Calculated properties

Co2 Ni5 Pd1 (R3m, no. 160), (11-20) surface, slab thickness = 6.3 Å / DFT-PBEsol / mean distance to the nearest neighbour 2.365 Å / distance between the film's outermost nuclei 5.572 Å / shortest distance between two atoms 2.316 Å
Pb2CdS3 (Immm), (001) surface, 6.1 Å film / DFT-PBEsol / surface energy 0.60 J/m2
NaCuF3 (Pnma), (001) surface, 8.1 Å film / DFT-r2SCAN / electron affinity 5.41 eV
Cu1 Sb1 Se3 Sn1 (P21/m, no. 11), (010) surface, slab thickness = 8.0 Å / DFT-HSE06 / electron affinity 4.30 eV
Ge1 S2 Si1 Y4 (I-4m2, no. 119) / DFT-PBEsol / elastic constant C33 199.9 GPa / elastic constant C44 34.26 GPa / Poisson's ratio (Hill average) 0.237 / longitudinal speed of sound in a polycrystal 5.616 km/s / transverse speed of sound in a polycrystal 3.296 km/s / elastic Debye temperature 386.2 K
Mo1 Ti2 (I4/mmm, no. 139), (001) surface, slab thickness = 18.9 Å / DFT (LDA) / work function 3.68 eV
Nb2 O6 Y1 (C2/m, no. 12), (010) surface, slab thickness = 3.8 Å / SevenNet-0 (machine-learned potential) / surface energy 0.57 J/m2
Mo2 V1 (Cmcm, no. 63), (010) surface, slab thickness = 19.5 Å / r2SCAN+D3(BJ) / calculated band gap 0.00 eV
eta-Nb3Cr3C, W on the Nb site, 1/12 substitution / DFT-r2SCAN / lattice constant a 11.47 Å / mean distance from the doped site to its 2 nearest neighbours 2.126 Å / change in volume per atom -0.750 %
zinc-blende CdSe (F-43m) / DFT (LDA) / volume 27.5 Å³/atom; vs observed: CdSe (P63mc): volume = 28.05 Å³/atom (diffraction)
Ir1 Sn4 (P4/nbm, no. 125), (100) surface, slab thickness = 9.5 Å / PET-OMAD-S (machine-learned potential) / surface energy 1.02 J/m2
α-PbO2-type SnO2 (Pbcn) / OFR2 / mean electron mass 0.18 m_e; vs observed: SnO2 (P42/mnm): electron mass = 0.3 m_e (density-of-states)
As3 H4 Mn1 N1 S6 (R3, no. 146), C on the N site, 1/4 substitution / PBE0 / net spin moment of the cell 19 μB / largest spin moment on one atom 4.500 μB
Cl5 I1 Ru2 (Amm2, no. 38), neutral Cl vacancy (site 1 of 3), 32 atoms per supercell, pure elements as reference / DFT (LDA) (remark: doubtful: it includes the strain energy of another functional's geometry) / defect formation energy 3.27 eV
SiO2 (C2/c), Ir substituting for Si (site 2 of 2), 1 in 18 / r2SCAN+D3(BJ) (remark: doubtful: the cell isn't fully relaxed) / calculated widest gap near the Fermi level 2.121 eV / calculated gap between filled and empty levels 1.167 eV; vs observed: undoped SiO2 (P3221): optical gap = 9.65 eV (low-loss EELS onset)
MgY2Ga2 (P4/mbm), (100) surface, 7.3 Å film / vdW-DF3-opt2 / work function 3.44 eV